DFT results

formula & space group & method & remark & result & measured \\
\hline
Ni(NH$_{3}$)$_{2}$C$_{2}$O$_{4}$ & C2/m, No. 12 & r2SCAN+rVV10 & - & largest atomic moment 1.65 μB; magnetisation 0.00 T; lead of parallel spins over the best other order -16 meV per magnetic atom & - \\
NaMnSi2O6 & C2/c & r2SCAN+U & - & largest atomic moment 3.34 μB; magnetisation 0.44 T; lead of parallel spins over the best other order 2 meV per magnetic atom & - \\
Bi$_{2}$CoFeO$_{6}$ & R3, No. 146 & hybrid DFT (HSE06) & - & largest atomic moment 3.93 μB; magnetisation 0.00 T; lead of parallel spins over the best other order -10 meV per magnetic atom & - \\
MnNa$_{2}$S$_{4}$Ti & P2/m, No. 10 & DFT (r2SCAN) & the magnetic order is undecided & largest atomic moment 4.18 μB; magnetisation 0.39 T; size of the spin polarisation at Fermi level 100 %; lead of parallel spins over the best other order 4 meV per magnetic atom & - \\
In$_{2}$Nb$_{3}$S$_{6}$ & P$\bar{6}$2m, No. 189 & DFT (r2SCAN) & the magnetic order is undecided & largest atomic moment 0.05 μB; magnetisation 0.03 T; size of the spin polarisation at Fermi level 18 % & - \\
Ba3FeSbO7 & I4mm & DFT (r2SCAN) & - & largest atomic moment 3.70 μB; magnetisation 0.00 T; lead of parallel spins over the best other order -215 meV per magnetic atom & - \\
Fe$_{3}$Hf$_{2}$Si & P6$_{3}$/mmc, No. 194 & r2SCAN+rVV10 & - & largest atomic moment 2.06 μB; magnetisation 0.61 T; size of the spin polarisation at Fermi level 13 %; lead of parallel spins over the best other order 10 meV per magnetic atom & - \\
Tl$_{2}$Ni(H$_{2}$P$_{2}$O$_{7}$)$_{2}$·2H$_{2}$O & P$\bar{1}$, No. 2 & r2SCAN+U+rVV10 & the magnetic order is undecided & largest atomic moment 1.74 μB; magnetisation 0.07 T; lead of parallel spins over the best other order 0.0 meV per magnetic atom & - \\
MnP-type FeP & Pnma, No. 62 & DFT (r2SCAN) & - & largest atomic moment 1.17 μB; magnetisation 0.00 T; size of the spin polarisation at Fermi level 0.00 %; lead of parallel spins over the best other order -74 meV per magnetic atom & ordered moment = 0.37 μB (MnP-type orthorhombic, helimagnetic, for Fe, neutron diffraction) \\
Mn5C2 & C2/c & DFT (r2SCAN) & - & largest atomic moment 3.01 μB; magnetisation 0.20 T; size of the spin polarisation at Fermi level 13 %; lead of parallel spins over the best other order -97 meV per magnetic atom & - \\
CCo$_{3}$Ta$_{3}$ & Fd$\bar{3}$m, No. 227 & DFT (PBEsol) & - & largest atomic moment 0.80 μB; magnetisation 0.15 T; size of the spin polarisation at Fermi level 43 %; lead of parallel spins over the best other order 12 meV per magnetic atom & - \\
CuFe & P4/mmm, No. 123 & DFT (r2SCAN) & - & largest atomic moment 2.94 μB; magnetisation 1.43 T; size of the spin polarisation at Fermi level 53 %; lead of parallel spins over the best other order 74 meV per magnetic atom & Fe0.5Cu0.5 (alloy, Fm-3m): ordered moment = 2.35 μB (for Fe, low-temperature saturation magnetization); CuFe (alloy, Fm-3m): saturation moment per atom = 1.162 μB (0 K, saturation magnetization) \\